[HSE06] ordered Sr0.5Ca0.5Al2O4 (space group Imm2), neutral O vacancy (site 3 of 3), supercell of 42 atoms: calculated widest gap near the Fermi level = 4.031 eV, calculated gap between filled and empty levels = 4.031 eV
[BLYP] KNaNbOF5 (space group P4/nmm): calculated widest gap near the Fermi level = 4.532 eV, calculated gap between filled and empty levels = 4.532 eV
[TPSS] BaSr2Ti3O9 (space group P4/mmm), neutral Sr vacancy, supercell of 30 atoms (remark: doubtful: the cell's symmetry or starting geometry may have kept it from a lower structure): calculated widest gap near the Fermi level = 1.737 eV, calculated gap between filled and empty levels = 0.000 eV
[HSE06] TiSnPtS6 (space group Cm): calculated widest gap near the Fermi level = 1.719 eV, calculated gap between filled and empty levels = 1.719 eV
[PBEsol] ordered AlP0.5As0.5 (space group C222): calculated widest gap near the Fermi level = 1.289 eV, calculated gap between filled and empty levels = 1.289 eV
[M08-SO] Al6NP4As (space group Pm), neutral P-on-As antisite, supercell of 48 atoms: calculated widest gap near the Fermi level = 3.199 eV, calculated gap between filled and empty levels = 3.199 eV
[r2SCAN0] ordered Mg0.2Cd0.8S0.6Se0.4 (space group P1): calculated widest gap near the Fermi level = 3.116 eV, calculated gap between filled and empty levels = 3.116 eV
[HSE06+D3(BJ)] In2TeSe (space group P-6m2), Ga substituting for In (next to 1 In and 3 Te), 1 in 16: calculated widest gap near the Fermi level = 0.735 eV, calculated gap between filled and empty levels = 0.735 eV
[GW (G₀W₀@r2SCAN)] KHS (space group Pmc21), P substituting for S (site 2 of 2), 1 in 8 (remark: doubtful): calculated widest gap near the Fermi level = 3.569 eV
[M08-HX] CdZn2Te3 (space group Cc), Tl substituting for Cd, 1 in 6 (remark: doubtful): calculated widest gap near the Fermi level = 2.244 eV, calculated gap between filled and empty levels = 2.244 eV
[r2SCAN] Ga3AlSiO8 (space group Cm), S substituting for O (site 2 of 8), substitution level 1/16: calculated widest gap near the Fermi level = 3.040 eV, calculated gap between filled and empty levels = 3.040 eV
[HSE06+D3(BJ)] Hf2SnS5Se (space group P3m1), P substituting for Se, substitution level 1/4 (remark: doubtful): calculated widest gap near the Fermi level = 0.844 eV, net spin moment of the cell = 0.000 μB, largest spin moment on one atom = 0.000 μB
[evGW0@PBEsol] Ge6SSe3Te2 (space group P3m1): calculated widest gap near the Fermi level = 0.446 eV, calculated gap between filled and empty levels = 0.446 eV
[r2SCAN] ordered Hg0.5Zn0.5S0.25Te0.75 (space group Cm): calculated widest gap near the Fermi level = 0.209 eV, calculated gap between filled and empty levels = 0.209 eV
[HSE06] B4P2AsSb (space group P-4m2), Te substituting for As, 1 in 8: calculated widest gap near the Fermi level = 1.234 eV, calculated gap between filled and empty levels = 0.000 eV
[B1WC] Na2SrSnCl6 (space group R3), Zn substituting for Na (site 1 of 2), 1 in 8: calculated widest gap near the Fermi level = 2.311 eV, calculated gap between filled and empty levels = 1.807 eV, net spin moment of the cell = 1 μB, largest spin moment on one atom = 0.400 μB
[r2SCAN+rVV10] CsVN2 (space group Fd-3m): calculated widest gap near the Fermi level = 0.779 eV, calculated gap between filled and empty levels = 0.779 eV
[r2SCAN] cubic ZrV2O7 (space group Pa-3), Br substituting for O (next to 1 V), substitution level 1/28 (remark: doubtful): calculated widest gap near the Fermi level = 2.296 eV [measured: undoped ZrV2O7 (Pa-3): optical gap 2.05 eV (ceramic, 298 K, UV-vis absorption)]
[HISS] ordered MgS0.25Se0.75 (space group Pmn2_1): calculated widest gap near the Fermi level = 4.307 eV, calculated gap between filled and empty levels = 4.307 eV
[DD-r2SCANH] RbLuO2 (space group P63/mmc): calculated widest gap near the Fermi level = 6.605 eV, calculated gap between filled and empty levels = 6.605 eV
[r2SCAN] BaAu2SiSe4 (space group I222), Ga substituting for Si, substitution level 1/4: calculated widest gap near the Fermi level = 0.878 eV, calculated gap between filled and empty levels = 0.000 eV
[AM05] ordered Sc0.5In0.5N (space group R3m): calculated widest gap near the Fermi level = 0.726 eV, calculated gap between filled and empty levels = 0.726 eV
[RS-DDH] K2NaAlP2 (space group Ibam): calculated widest gap near the Fermi level = 2.690 eV, calculated gap between filled and empty levels = 2.690 eV
[B1WC] As2Se3 (space group C2/m), Nb substituting for As (3-fold site), substitution level 1/12 (remark: doubtful: the run may have ended in a false, metastable or unconverged electronic or spin state): calculated widest gap near the Fermi level = 0.714 eV, net spin moment of the cell = 0.000 μB, largest spin moment on one atom = 0.001 μB [measured: undoped As2Se3 (P21/c): band gap 1.99 eV (single crystal, 10 K, electroabsorption)]